Computed values

1. Ni3Al4 (space group C2/m), (001) surface, 13.6 Å film: AM05 density of states within about 0.2 eV of the Fermi energy 0.501 states/eV per atom
2. AlP (0001) (space group R-3m, No. 166), 13.2 Å film: DFT-HSE06 computed electronic band gap 0.00 eV; vs experiment: bulk AlP (F-43m): band gap = 2.45 eV (300 K)
3. Hf2GeSiO8 (space group C2), Nb substituting for Hf (site 2 of 2), 1 in 4: DFT-r2SCAN net magnetic moment of the simulation cell (spin only) 1 μ_B, maximum local spin moment 0.803 μ_B
4. TaNbSe2S2I4, sheet: DFT-PBEsol valence band maximum below the vacuum level 5.06 eV
5. orthorhombic Ag3Sn: PET-OMat-S (machine-learned potential) mean atomic volume 19.5 Å^3/atom; vs experiment: volume = 18.49 Å³/atom (diffraction)
6. V2STe2 (11-20) (space group P-6m2, No. 187), 3.8 Å film: DFT-PBEsol work function 5.07 eV
7. SrZrPd2Sb2 (space group R3m, No. 160), neutral zirconium on the antimony site (3-fold site), 24-atom cell: DFT-r2SCAN net magnetic moment of the simulation cell (spin only) 0.993 μ_B, maximum local spin moment 0.216 μ_B
8. Rb4B4Se9S3 (space group P1, No. 1): PET-MAD-S 1.6+D3(BJ) (machine-learned potential) mean atomic volume 25.2 Å^3/atom
9. HfCoNiSi2 (space group I-4m2): MACE-MPA-0 (machine-learned potential) (remark: without LO-TO splitting) ω_max(Γ) 478 1/cm
10. InGaS2 (space group R3m, No. 160), nanosheet, 4 layers: rev-vdW-DF2 (remark: doubtful) EA 4.67 eV
11. Si3C (space group R-3m): GFN1-xTB (tight binding) density of states within about 0.4 eV of the Fermi energy 0.133 states/eV per atom
12. SiGeO4 (space group Pnc2, No. 30): rigid-ion Morse (force field) mean atomic volume 9.1 Å^3/atom
13. ScAlAs2 (space group R-3m, No. 166), germanium substituting for aluminum, 1 in 7: PET-MAD-S 1.6 (machine-learned potential) ΔE_sub 1.41 eV
14. HfVS4 (space group P2/m): PBE+D3(BJ) density of states within about 0.2 eV of the Fermi energy 0.455 states/eV per atom, spin polarization near E_F 85.33 %, maximum local spin moment 1.034 μ_B
15. SiGeN2O (space group P21), (100) surface, 4.8 Å film: DFT (LDA) valence band maximum below the vacuum level 7.14 eV
16. In3P2As (space group I-4m2, No. 119): DFT-PBE computed ε(lowest unoccupied) − ε(highest occupied) 0.117 eV